Q: What does DFT-r2SCAN give for GeSi3C3Sn in P3m1 (at 9 GPa)?
A: The lattice constant a is 3.305 Å, the lattice constant c is 11.24 Å, the density is 4.864 g/cm³, the mean distance to the nearest neighbour is 1.957 Å, the shortest distance from C to its first shell of neighbours is 1.829 Å and the longest distance from C to its first shell of neighbours is 2.189 Å.

Task: estimate the PBEsol+U result for CdZnO2 in P3m1.
Answer: volume 13.9 Å³/atom

Q: What does DFT-PBEsol give for A15 V3Sn in Pm-3n?
A: The volume is 14.7 Å³/atom.
In experiments on it, the volume is 15.23 Å³/atom (diffraction).

Task: estimate the DFT-r2SCAN result for HfTa2C2Si in P-3m1.
Answer: lattice constant a 3.170 Å, lattice constant c 9.300 Å, density 12.16 g/cm³, mean distance to the nearest neighbour 2.291 Å, shortest distance from Ta to its first shell of neighbours 2.165 Å and longest distance from Ta to its first shell of neighbours 2.165 Å

Task: estimate the DFT (LDA) result for Cs2Sc2SO3 in R-3m.
Answer: lowest optical phonon at the zone centre (negative if imaginary) -159.4 cm⁻¹

Task: estimate the DFT-PBEsol result for ordered Mg0.75Zn0.25O in R-3m.
Answer: lattice constant a 2.993 Å, lattice constant c 29.24 Å, density 4.442 g/cm³, mean distance to the nearest neighbour 2.107 Å and shortest distance from Zn to another atom 2.136 Å

Task: estimate the DFT-PBEsol result for Cr3Se4 in C2/m (no spin).
Answer: density of states within about 0.4 eV of the Fermi level 0.925 states/eV per atom and energy relative to the ferromagnetic start 158.6 meV per Cr atom

Q: What does rigid-ion Morse (force field) give for SrTiO3 in P4mm (-0.8% biaxial strain in the (001) plane) (remark: doubtful; without LO-TO splitting)?
A: The top optical phonon is 704 cm-1.
Experiment gives unstrained SrTiO3 (cubic perovskite, Pm-3m) a highest zone-centre phonon of 546 cm⁻¹ (earlier experimental reports).